According to PET-OMat-S (machine-learned potential), ZrTi2N3 in C2/c has an aggregate shear-wave velocity V<sub>S</sub> of 4.670 km/s and a Debye characteristic temperature from elastic data of 706.0 K. At the DFT (PBEsol) level, Y3TaO7 in C2221 (+3% biaxial strain in the (001) plane, other dimensions held) shows a direction-averaged hole mass m<sub>h</sub> (harmonic mean) of 1.832 mₑ and a ⟨σ<sub>∥</sub>⟩ (tension positive) of 8.420 GPa. At the rigid-ion Morse (force field) level, O<sub>4</sub>SiTi in No. 69 shows an atomic volume of 21 Å³/atom. At the MACE-MPA-0 (machine-learned potential) level, Ba2InTaO6 in P4/mmm shows a second-order elastic constant C<sub>44</sub> of 72.28 GPa, a Poisson's ratio (Hill) of 0.255, an aggregate compressional wave velocity V<sub>P</sub> of 5.711 km/s, an aggregate shear-wave velocity V<sub>S</sub> of 3.276 km/s and a Debye characteristic temperature from elastic data of 439.9 K. At the SevenNet-l3i5 (machine-learned potential) level, N<sub>3</sub>Nb<sub>2</sub>Si in No. 164 (biaxial ε<sub>∥</sub> = -3.6%, (0001) plane) shows a strain energy E<sub>s</sub> of 47.08 meV/atom and a ⟨σ<sub>∥</sub>⟩ (tension positive) of -21.38 GPa. At the DFT (PBE) level, LaNi<sub>2</sub>PbS<sub>6</sub> in No. 225 shows a lowest zone-center optical phonon frequency (negative if imaginary) of -146.5 1/cm. At the PBE0@PBE level, HLiO in No. 129 (-2.4% [110] uniaxial strain, lateral dimensions fixed) shows a calculated band gap of 7.0 eV. At the PBE+D3(BJ) level, γ-N<sub>4</sub>Si<sub>3</sub> shows a calculated band gap of 3.4 eV. Experiment gives it a band gap of 5.05 eV (γ, spinel, direct). According to DFT (r2SCAN), CdZnSi2O6 in R3 (+4.5% biaxial strain in the (0001) plane, other dimensions held) has a strain energy E<sub>s</sub> of 58.77 meV/atom and a ⟨σ<sub>∥</sub>⟩ (tension positive) of 19.94 GPa. At the DFT-LDA level, Ag<sub>2</sub>Cu<sub>2</sub>FP in No. 99 shows a calculated band gap of 0.0 eV. At the EAM (force field) level, CuNi<sub>2</sub>Ti in No. 225 shows an atomic volume of 13 Å³/atom. According to DFT-LDA, In2Ga2SeTe3 in Fmm2 has a formation enthalpy of -0.3 eV atom⁻¹. At the DFT (PBEsol) level, Y2MgZrO6 in P21/c (remark: doubtful: it includes the strain energy of another functional's geometry) shows a formation enthalpy of -3.4 eV atom⁻¹. According to DFT (PBE), RhY<sub>2</sub>Zn in No. 123 (biaxial ε<sub>∥</sub> = -1.5%, (001) plane) has a lowest zone-center optical phonon frequency (negative if imaginary) of 94.83 1/cm. According to DFT (PBEsol), B1 CSi (+3% equibiaxial strain in (001), other strain components zero) has an average nearest-neighbor distance ⟨d<sub>NN</sub>⟩ of 2.018 Å, a min. Si–1NN distance of 2.018 Å and a maximum first-shell Si–neighbour separation r<sub>max</sub> of 2.079 Å. At the DFT-LDA level, Be2MnCo in Fm-3m shows an atomic volume of 9 Å³/atom. At the DFT (PBEsol) level, B2 AlNi in No. 221 (biaxial ε<sub>∥</sub> = +0.8%, (111) plane) shows a lattice parameter a of 2.874 Å, a crystallographic density D<sub>x</sub> of 5.992 g/cc, an average nearest-neighbor distance ⟨d<sub>NN</sub>⟩ of 2.470 Å, a min. Al–1NN distance of 2.470 Å, a maximum first-shell Al–neighbour separation r<sub>max</sub> of 2.496 Å and an out-of-plane strain normal to (111) of -0.392 %. In the lab, unstrained AlNi (B2, Pm-3m) shows a = 2.881 Å. In the lab, unstrained AlNi (Pm-3m) shows a density of 5.86 g/cm³. According to mBJ, GeO<sub>6</sub>SrTi<sub>2</sub> in No. 123 (at p = 6 GPa) (remark: doubtful) has a direction-averaged hole mass m<sub>h</sub> (harmonic mean) of 1.385 mₑ. According to DFT (PBEsol), ZrWN2 in R-3m has an average DOS within approximately ±0.2 eV of the Fermi level of 0.454 states/eV per atom. At the DFT (r2SCAN) level, Ni<sub>2</sub>RuSi<sub>6</sub> in No. 164 shows a crystallographic density D<sub>x</sub> of 5.260 g/cc, an average nearest-neighbor distance ⟨d<sub>NN</sub>⟩ of 2.345 Å, a lattice parameter a of 3.848 Å, a c lattice constant of 9.526 Å and a ⟨d<sub>NN</sub>⟩ (Ni site, 8-fold coordination) of 2.346 Å. At the DFT (PBE) level, Al<sub>9</sub>NbTa<sub>2</sub> in No. 69 (+0.8% uniaxial strain parallel to [001]) shows an atomic volume of 16 Å³/atom. According to MACE-MPA-0 (machine-learned potential), GeO<sub>7</sub>SiY<sub>2</sub> in No. 6 has a lowest zone-center optical phonon frequency (negative if imaginary) of 90.49 1/cm. At the DFT (PBE) level, HfTiO4 in I41md (+2.25% biaxial strain in the (001) plane, other dimensions held) shows a direction-averaged hole mass m<sub>h</sub> (harmonic mean) of 3.756 mₑ. At the optB88-vdW level, FeLi<sub>2</sub>MnO<sub>4</sub> in No. 3 (+0.75% uniaxial strain parallel to [010]) shows a net magnetization of 0.0 μ_B/atom. At the LAK level, γ-CuTi-type AgZr shows an atomic volume of 21 Å³/atom. In experiments on it, the volume is 19.85 Å³/atom (diffraction). At the r2SCAN+D4 level, CuGaInO<sub>4</sub> in No. 160 (-0.75% uniaxial strain parallel to [11-20]) shows a net magnetization of 0.1 μ_B/atom. At the GFN1-xTB (tight binding) level, CoNi2Si6 in Immm (+0.75% biaxial strain in the (001) plane) shows a strain energy E<sub>s</sub> of 0.915 meV/atom and a ⟨σ<sub>∥</sub>⟩ (tension positive) of 1.030 GPa. At the rVV10 level, WMoS6 in Amm2 shows an atomic volume of 23 Å³/atom. According to DFT (PBEsol), InNi<sub>2</sub>Ti in No. 225 (+1.5% equibiaxial strain in (001), other strain components zero) has an average DOS within approximately ±0.2 eV of the Fermi level of 0.888 states/eV per atom, an average band velocity magnitude at E<sub>F</sub> of 2.793 10⁵ m/s, a strain energy E<sub>s</sub> of 6.476 meV/atom and a ⟨σ<sub>∥</sub>⟩ (tension positive) of 4.884 GPa. According to PET-MAD-S 1.6 (machine-learned potential), chalcopyrite CuInSe<sub>2</sub> in No. 122 (+4.5% uniaxial strain parallel to [110]) has an atomic volume of 25 Å³/atom. Experimentally, unstrained CuInSe2 (I-42d) has a volume of 24.26 Å³/atom (diffraction). According to PET-OMat-S (machine-learned potential), BPt<sub>5</sub> in No. 139 has a lowest zone-center optical phonon frequency (negative if imaginary) of 20.26 1/cm. According to PET-OMAD-S (machine-learned potential), AsGa<sub>3</sub>Sb<sub>2</sub> in No. 44 (remark: without LO-TO splitting) has a highest phonon wavenumber at q = 0 (without LO–TO splitting) of 246 1/cm.